Computed values

formula  symmetry  system  measured  method  remark  result
niobium diselenide  R-3m  -  -  PBEsol+DMFT  -  largest lasting moment of a d shell in the paramagnet 0.193 μB; largest instantaneous moment of a d shell 1.706 μB; mass enhancement of the quasiparticles 1.126
A-type lutetium oxide  -  -  Lu2O3 (Ia-3): formation enthalpy -1878 kJ/mol (powder, 298 K, combustion calorimetry)  HSE06  -  energy of formation -3.6 eV/atom
MgCoPtSi2  Amm2  2 + 2 superlattice  -  HSE06  doubtful: it includes the strain energy of another functional's geometry  energy of formation -0.4 eV/atom
Al2Ga2Se3STe2  Cm  1 + 1 superlattice  -  SevenNet-l3i5 (machine-learned potential)  -  shear modulus (Hill average) 11.91 GPa; Young's modulus (Hill average) 30.65 GPa; highest zone-centre vibration of the computed cell 407.5 cm⁻¹; Poisson's ratio (Hill average) 0.286; longitudinal speed of sound in a polycrystal 3.132 km/s; transverse speed of sound in a polycrystal 1.714 km/s
Ir4Ta2ScYSb4  P21  2/2 superlattice  -  PET-MAD-S 1.6 (machine-learned potential)  -  bulk modulus 133 GPa
PbSnTeSe  Pc  2 + 2 superlattice  -  PBEsol  -  volume 30 Å³/atom
AgRhZr4  Cmmm  -  -  PBEsol  -  density of states within about 0.4 eV of the Fermi level 0.645 states/eV per atom
Mg4ZnSiAl4  Pmmm  1/1 superlattice  -  r2SCAN  -  energy of formation 0.1 eV/atom
Fe2MnGe  P4/mmm  -  -  PBEsol  -  energy of formation -0.1 eV/atom
SrGeN  P4/nmm  -  -  vdW-DF3-opt1  -  density of states within about 0.4 eV of the Fermi level 0.196 states/eV per atom
FeMn2Ge3  Cmmm  -  -  HSE06  -  net moment 1.3 μB/atom
MnCu5  Amm2  -  -  MACE-MPA-0 (machine-learned potential)  not the ground state  energy of formation 0.1 eV/atom
Ba2CuZn4Ge3  P-4m2  -  -  LDA  -  energy of formation -0.4 eV/atom
Al6N3P2As  Pm  -  -  PBEsol  -  volume 15 Å³/atom
ordered SrMg0.5Zn0.5PF  P-4m2  1/1 superlattice  -  DD-r2SCANH  -  onset of strong absorption (10 per μm) 4.071 eV; reflectance at 589 nm 18.62 %; refractive index at 589 nm 2.518; extinction coefficient at 589 nm 0.000; refractive index at 193 nm 1.802; extinction coefficient at 193 nm 2.553
ordered Zn0.5Cd0.5SbP  Pm  2/2 superlattice  -  PBEsol  -  energy of formation 0.2 eV/atom
AgCuBa2Sb2  P-6m2  1/1 superlattice  -  revPBE0  -  calculated band gap 1.2 eV
wurtzite-derived Mg2PN3  -  -  -  HSE06  -  median energy of the optical transitions 10.81 eV
In2AuCuPd6  C2  1/1 superlattice  -  r2SCAN-L  doubtful: it includes the strain energy of another functional's geometry  energy of formation -0.3 eV/atom
GaIn3PtPd  Cmme  1/1 superlattice  -  PET-MAD-S 1.6 (machine-learned potential)  -  volume 21 Å³/atom
NbHfSeSTe2  P3m1  2/2 superlattice  -  HSE06  -  calculated band gap 0.0 eV
TaTiSi  P4/mbm  1 + 1 superlattice  -  HSE06  -  density of states within about 0.4 eV of the Fermi level 0.458 states/eV per atom
Ni2Ta  I4/mmm  -  -  r2SCAN  doubtful: the result may have an error that comes from the set-up or the analysis  mean distance from Ni to its 12 nearest neighbours 2.680 Å
cubic NbCaO3  -  -  -  TPSS  doubtful: it includes the strain energy of another functional's geometry  energy of formation -2.8 eV/atom